- AuNb8Se20 (space group C2/m): r2SCAN+rVV10 magnetization 0.029 T, spin polarization P at the Fermi energy -60 %
- Tl3MnCr3Se8 (space group R-3m, rhombohedral): r²SCAN magnetization 0.38 T, spin polarization P at the Fermi energy 71 %
- C14H32B2MnO18 (space group P-1, triclinic): r2SCAN+rVV10 magnetization 0.10 T
- KAgPuBr5 (space group C2/c, monoclinic): r2SCAN+rVV10 magnetization 0.21 T
- C20H22CuO4 (space group P-1, triclinic): r2SCAN+rVV10 magnetization 0.028 T
- Ti5Pt6Al (space group Cmmm, orthorhombic): r²SCAN magnetization 0.048 T, spin polarization P at the Fermi energy 2 %
- CoPt5Cu4 (space group P4/mmm): r²SCAN magnetization 0.25 T, spin polarization P at the Fermi energy -26 %
- Li2AmO3 (space group Cmmm, orthorhombic): r²SCAN magnetization 0.80 T, spin polarization P at the Fermi energy 100 %
- K2PaF6 (space group P4_2/mnm, tetragonal): r²SCAN magnetization 0.061 T
- YCo4Al (space group F-43m, cubic): r²SCAN magnetization 0.85 T, spin polarization P at the Fermi energy -70 % [experimental value: YCo4Al (alloy, P6/mmm): saturation moment per atom 0.7 μB (4 K, magnetisation to 9 T)]
- Na2CoPt2O6 (space group C2/m, monoclinic): r2SCAN+U magnetization 0.26 T
- Cr12P7 (space group P-6, hexagonal): r²SCAN magnetization 0.028 T, spin polarization P at the Fermi energy 18 %
- Cs2ReF7 (space group C2/c, monoclinic): r²SCAN magnetization 0.13 T
- NaMnSi2O6 (space group C2/c): r2SCAN+U magnetization 0.44 T
- Cs3CuBr5 (space group I422, tetragonal): r2SCAN+U+rVV10 magnetization 0.034 T
- Sc3RhAg (space group Cmcm, orthorhombic): r²SCAN magnetization 0.16 T, spin polarization P at the Fermi energy 8 %